Simulation summary

Within DFT-PBEsol, Mn5Ni [#47] is found to have a ΔE_f of 0.05 eV/atom.

Cu5Fe [#65] was studied in EV93, where its density of states N(E) averaged over approximately E_F ± 0.2 eV equals 0.676 states/eV per atom, its spin polarization around the Fermi energy equals -56.66 % and its highest spin magnetic moment among all atomic sites equals 2.825 μ_B.

Li3NbS3Se [#160] was studied in DFT (LDA), where its volume per atom equals 26.3 Å3/atom.

Within DFT (r2SCAN), TiAg [P4/mmm] is found to have a volume per atom of 16.8 Å3/atom. When it is measured, the volume is 17.17 Å³/atom (diffraction).

Within DFT (r2SCAN), ScCr2B6 [P6/mmm] is found to have a second-order elastic constant C13 of 73.56 GPa, a second-order elastic constant C33 of 359.8 GPa, a second-order elastic constant C44 of 184.0 GPa, a highest spin magnetic moment among all atomic sites of 2.119 μ_B, a Poisson's ratio (Voigt–Reuss–Hill average) of 0.137 and a longitudinal wave speed c_L in a polycrystal of 10.18 km s⁻¹.

Within rVV10, CdSn3O4 [#107] is found to have a volume per atom of 18.0 Å3/atom.

Within DFT-PBEsol, ScZr2Au3Al3 [#38] (+1% biaxial strain in the (001) plane) is found to have a volume per atom of 18.4 Å3/atom.

Within r2SCAN+D3(BJ), C2N2Se3 [#62] (on the lattice of C2N2S3) is found to have a B_0 of 26 GPa.

Within PET-MAD-S 1.6 (machine-learned potential), PbBrCl [#65] (on the lattice of CaBrCl) (remark: without LO-TO splitting) is found to have a highest optical phonon frequency at Γ of 288 1/cm.

Within DFT (r2SCAN), Cd2Pb4Se3S3 [#1] (on the lattice of Cd2Hg4Se3S3) (remark: doubtful) is found to have a hole eff. mass (directional harmonic avg.) of 0.671 m₀.

La5Zn2Sn [#140] was studied in DFT-PBEsol, where its second-order elastic constant C33 equals 66.13 GPa, its second-order elastic constant C44 equals 15.93 GPa, its Poisson's ratio (Voigt–Reuss–Hill average) equals 0.331, its longitudinal wave speed c_L in a polycrystal equals 3.166 km s⁻¹, its transverse sound velocity v_t of the polycrystalline aggregate equals 1.593 km s⁻¹ and its Θ_D (elastic) equals 173.1 K.

Within PET-MAD-S 1.6 (machine-learned potential), TiRh4Zn2Ge [#123] (remark: without LO-TO splitting) is found to have a highest optical phonon frequency at Γ of 282 1/cm.

Ti3Ni2Al [P4/mmm] was studied in DFT (r2SCAN), where its ΔE_f equals -0.37 eV/atom.

Within rev-vdW-DF2, O [#12] is found to have a theoretical bandgap of 1.10 eV.

Li2Ta2SeTe3 [#156] was studied in DFT-PBEsol, where its Θ_D (elastic) equals 262.0 K.

Within SevenNet-0 (machine-learned potential), CsGeF3 [#161] is found to have a ΔE_f of -2.46 eV/atom.

Co2Pt2PdNi [P4mm] (+1.5% biaxial strain in the (001) plane) was studied in DFT (r2SCAN), where its density of states N(E) averaged over approximately E_F ± 0.2 eV equals 0.945 states/eV per atom, its spin polarization around the Fermi energy equals -70.97 % and its highest spin magnetic moment among all atomic sites equals 2.230 μ_B.

Sn3Te4 [#166] was studied in r2SCAN+rVV10, where its volume per atom equals 32.1 Å3/atom.

VTe2 [P63mc] was studied in SOGGA11, where its theoretical bandgap equals 0.00 eV.

Within MACE-MPA-0 (machine-learned potential), NaAl2TaO6 [#148] is found to have a lowest zone-centre optic mode frequency (negative when imaginary) of 47.94 1/cm.

Ag3ScGa2Se6 [I-4] was studied in DFT (r2SCAN), where its hole eff. mass (directional harmonic avg.) equals 1.932 m₀.

Within rVV10, NiTa2Cl12 [#2] is found to have a ΔE_f of -1.39 eV/atom.

Within PET-OMat-S (machine-learned potential), Ba3Zn6Al3SiGe2 [C2] is found to have a B_0 of 49 GPa.

Within DFT (LDA), Ru4Cu [I4/m] (+1.8% shear strain between [100] and [001]) is found to have a density of states N(E) averaged over approximately E_F ± 0.2 eV of 1.274 states/eV per atom.